First-principles data

| formula | symmetry | case | method | result | measured |
|---|---|---|---|---|---|
| hexagonal AsCrNi | P-62m | +6.75% shear strain between [11-20] and [1-100] | DFT-r2SCAN | magnetic moment 1.04 μB per atom | AsCrNi (P-62m): net moment = 0.37 μB/atom (at 4.2 K, from magnetisation, by an Arrott plot, on a polycrystal) |
| inverse perovskite Ba₃OPb | - | -2.4% biaxial strain in the (001) plane, other dimensions held | RPBE | energy relative to the unstrained cell 10.47 meV/atom; mean in-plane stress, positive in tension -2.115 GPa | - |